We ran r2SCAN+SOC on Au3Zr [Pmmn] (+3% biaxial strain parallel to (010)) and found that its volume per atom is 18.5 Å³/atom.

When a sheet of InSiTe3 (-3% biaxial strain in its plane) is calculated with LDA, the theoretical Eg (direct) is 0.686 eV.

We ran PET-OMat-S (machine-learned potential) on HgMgPdZr [F-43m] and found that its bulk modulus B0 is 100 GPa.

We ran r²SCAN on Ru3PtNiAl5 [P4mm] (+4.5% shear strain between [001] and [100]) and found that its ⟨dNN⟩ is 2.519 angstrom, its shortest Pt–X distance (X in the first shell) is 2.612 angstrom and its d_max from Pt to its first coordination shell is 3.004 angstrom.

When O7Sc2Ti2 [Fd-3m] (at 4 GPa) is calculated with HSE06+BSE, the n(589 nm) with excitonic effects is 2.422.

When Hf2InO [P6_3/mmc] is calculated with SevenNet-0 (machine-learned potential) (remark: doubtful: it relaxed to a cell whose proportions differ from the given one's by over 8%), the E_form is -1.27 eV per atom.

When BaCuOS [Pmmm] (-1.5% uniaxial strain parallel to [001]) is calculated with GGA-PBEsol, the volume per atom is 19.7 Å³/atom.

We ran HSE06 on CsFeI3 [P63/mmc] (spins alternating (0001) planes) and found that its volume per atom is 41.2 Å³/atom.

When Se6SnTi2 [C2/m] is calculated with HSE06, the theoretical Eg is 0.54 eV.

When Cu6IrNi [P4/mmm] (+2% biaxial strain parallel to (001)) is calculated with HSE06, the theoretical Eg is 0.00 eV.

We ran HSE06 on Ba2CaS4Sr [Imma] and found that its volume per atom is 29.0 Å³/atom.

When Sc2Ag2Cu2CdIn [P-4m2] is calculated with r2SCAN+SOC, the E_form is -0.27 eV per atom.

When Hf8NiPd [P4/mmm] (-1% uniaxial strain along [110]) is calculated with GGA-PBEsol, the theoretical Eg is 0.00 eV.

When AsB4P2Sb [Pm] is calculated with evGW0@r2SCAN, the theoretical Eg (direct) is 1.342 eV.

When Na2O4Se [Cmcm] is calculated with MACE-MPA-0 (machine-learned potential), the volume per atom is 14.7 Å³/atom. Measurements on Na2O4Se (Fddd) find a volume of 13.94 Å³/atom (diffraction).

We ran r2SCAN+D3(BJ) on PtS6Ti2 [C2/m] (at 6 GPa) (remark: doubtful: the gap is so narrow that the bands may be crossed or inverted) and found that its theoretical Eg is 0.11 eV.

We ran r2SCAN+rVV10 on CdClI [C2/m] and found that its directionally averaged hole effective mass (harmonic mean) is 0.857 m_e.

When Ti10Zn8AlGa [I4/mmm] is calculated with HSE06, the mean density of states in a window of roughly ±0.4 eV centred on EF is 0.675 states/eV per atom.

We ran TM on SrLaAg2Si2 [Pmma] (on the lattice of SrLaZn2Si2) and found that its mean density of states in a window of roughly ±0.4 eV centred on EF is 0.462 states/eV per atom.

We ran GGA-PBEsol on Ta4Co3Ir3Al6 [Fmm2] (Fmm2 order with 75% unlike pairs) and found that its net spin moment is 0.07 μB/atom.

When F5FrMnTl [Pmmm] is calculated with r²SCAN, the bulk modulus B0 is 26 GPa.

When Al2As7B3Ga2 [R3m] is calculated with r²SCAN, the volume per atom is 18.9 Å³/atom.

When ordered Mg0.75Hg0.25S [Pmm2] is calculated with PET-OMat-S (machine-learned potential), the min. optical phonon freq. at Γ (imag. as negative) is 40.39 cm⁻¹.

When Ag2MoBr6 [R-3] is calculated with HSE12, the net spin moment is 0.22 μB/atom.